{"compound": "indium arsenide", "space_group": "#156", "system": "neutral point defect Inᵢ, 36-atom simulation cell, As-rich chemical potentials", "method": "GGA-PBEsol", "remark": "doubtful", "formation energy [eV]": 1.95}
{"compound": "Al₄Sr", "space_group": "#139", "system": "neutral point defect V_Sr, 25-atom simulation cell, Sr-rich chemical potentials", "method": "AM05", "formation energy [eV]": 2.82}
{"compound": "(010)-oriented AlBa₂Sb surface", "space_group": "#38", "system": "5.2 Å thick layer", "method": "PBE+D3(BJ)", "electron affinity [eV]": 2.09}
{"compound": "(110)-oriented NiPtSi surface", "space_group": "#216", "system": "9.7 Å thick layer", "method": "GGA-PBEsol", "surface energy [J/m²]": 1.73}
{"compound": "Ga2AlNAs2", "space_group": "I-4m2", "system": "(100) surface, 5.7 Å film", "method": "GGA-PBE", "surface energy [J/m²]": 0.66}
{"compound": "BiSbTe₃", "space_group": "#12", "system": "sheet, number of layers: 2", "method": "PBEsol+D3", "mean electron effective mass [electron masses]": 0.08}
{"compound": "(010)-oriented WHfO₄ surface", "space_group": "#65", "system": "7.0 Å thick layer", "method": "r²SCAN", "remark": "doubtful: it includes the strain energy of another functional's geometry", "surface energy [J/m²]": 0.97}
{"compound": "ordered Mg₀.₂₅Zn₀.₇₅O", "space_group": "#156", "method": "GGA-PBEsol", "computed widest gap near the Fermi level [eV]": 1.105, "computed gap between filled and empty levels [eV]": 1.105, "experiment": "Mg0.25Zn0.75O (alloy, P63mc): band gap 3.83 eV (film, optical absorption)"}